DFT results

Crystal & Symmetry & System & lab value & Method & Remark & Result \\
\hline
Ba4SrO5 & I4/m & - & - & r2SCAN & - & formation energy -2.79 eV/atom \\
cubic BAs & - & under an applied pressure of 3 GPa & BAs (F-43m) at ambient pressure: refractive index 3.04 (at 908 nm, Fabry-Perot interference) & r2SCAN+D4 & - & mean electronic relative permittivity 9.217; long-wavelength refractive index (mean over directions) 3.036; birefringence (extraordinary less ordinary index) 0.000 \\
lanthanum gallium aluminum germanide La$_2$GaAl$_2$Ge & No. 187 & - & - & r2SCAN & - & density of states within about 0.2 eV of the Fermi level 0.402 states/eV per atom \\
SrIrGe3 & Fmm2 & - & - & r2SCAN & - & density of states within about 0.4 eV of the Fermi level 0.356 states/eV per atom \\
MgLaY & I4mm & +1.12% shear strain between [110] and [001] & - & PBEsol & without LO-TO splitting & highest zone-center phonon frequency 220 cm-1 \\
tantalum germanide TaGe$_2$ & No. 180 & under an applied pressure of 5 GPa & TaGe2 (C40, P6222) at ambient pressure: band gap 0 eV (a metal, no gap) & HSE06 & - & computed band gap 0.00 eV \\
Ca2Sn3O8 & C2/m & +2% uniaxial strain along [010], other dimensions held & - & DD-r2SCANH & - & computed band gap 5.58 eV \\
ordered Mg$_{0.2}$Hg$_{0.2}$Zn$_{0.6}$S & No. 160 & - & - & HSE06 & - & formation energy -0.92 eV/atom \\